{"formula": "wurtzite-stannite Cu₂HgGeS₄", "sg": "Pmn2₁", "xc": "PBEsol", "cell volume per atom [Å3/atom]": 19, "experiment": "Cu2HgGeS4 (I-42m): volume = 19.84 Å³/atom (diffraction)"}